With DFT (r2SCAN), we obtain for the PbZr$_2$N(10$\bar{1}$0) surface (P6$_3$/mmc, hexagonal) a surface formation energy of 1.25 J/m^2.

With r2SCAN+rVV10, we obtain for Ti$_5$S$_2$ (I4/mmm, tetragonal) a cell volume per atom of 16.4 Å3/atom.

Calculations on Co5Ru3Al2 (P4/mmm) with DFT (r2SCAN) yield a heat of formation of -0.24 eV/atom.

Calculations on the ThAl$_2$SrO$_6$(2 1 0) surface (P4/mmm, tetragonal) with DFT (r2SCAN) yield a surface formation energy of 1.72 J/m^2.

Calculations on TiV2MoO10 (P4) with r2SCAN+U yield a density of 3.76 g/cm^3 and an E$_{compound}$ − E$_{competing}$ phases of 42 meV/atom.

With r2SCAN+D4, we obtain for Pa$_4$SeS (P4/nmm, tetragonal) a density of 12.16 g/cm^3, an E$_{compound}$ − E$_{competing}$ phases of 210 meV/atom and a DOS at the Fermi level of 1.78 per eV per atom.

Calculations on Ga$_6$ZnAu$_2$Ti$_3$ (P4/mmm, tetragonal) with r2SCAN+rVV10 yield a density of 9.17 g/cm^3, an E$_{compound}$ − E$_{competing}$ phases of 7 meV/atom, an atomisation energy per atom of 3.95 eV/atom and a DOS at the Fermi level of 0.45 per eV per atom.

With r2SCAN+D4, we obtain for Bi$_2$Se (P$\bar{3}$m1, trigonal) a calculated band-gap energy of 0.00 eV.

Calculations on AlCoY (Imma, orthorhombic) with DFT (r2SCAN) (remark: the magnetic order is undecided) yield a maximum atomic magnetic moment μ$_{max}$ of 1.41 μ_B, a saturation magnetic polarisation J$_s$ of 0.00 T, a modulus of the electron spin polarization P(E$_F$) of 0.00 % and an energy of the lowest non-ferromagnetic order relative to the ferromagnetic state of -1 meV per magnetic atom.

With r2SCAN+U, we obtain for NiGeO$_3$ (R$\bar{3}$, rhombohedral) a heat of formation of -1.66 eV/atom.

Calculations on Al$_7$Ga$_8$Cu$_{15}$BiAgTe$_{32}$ (P$\bar{4}$, tetragonal) with HSEsol yield a calculated band-gap energy of 1.38 eV.

With hybrid DFT (HSE06), we obtain for MoSb$_2$O$_8$ (P2/c, monoclinic) a calculated minimum direct energy gap of 3.41 eV.

With DFT (r2SCAN), we obtain for V17Fe3Sb16 (P2/m) (no spin) a heat of formation of -0.07 eV/atom.

Calculations on MgS (F-43m) with DFT (r2SCAN) yield an energy of the next band above the CBM at the same k-point, relative to the CBM of 4.44 eV, a minimum VB1–VB2 splitting over states near the VBM of 0.00 eV, a hole effective mass in the lightest direction of 1.58 mₑ, a hole effective mass in the heaviest direction of 1.58 mₑ, a depth of the highest opposite-spin valence state below the valence band maximum of 0.00 eV and a separation ΔE between the top valence band and the next lower band at the hole band edge of 0.00 eV.

With DFT (r2SCAN), we obtain for Be$_2$Li$_6$O$_5$ (P$\bar{1}$, triclinic) an incompressibility of 85 GPa.

Experimentally, LiNb0.25Ta0.75O3 (alloy, R3c) has a band gap of 4.18 eV (diffuse reflectance). Calculations on Li4Ta3NbO12 (R3) with hybrid DFT (HSE06) yield a calculated band-gap energy of 5.21 eV.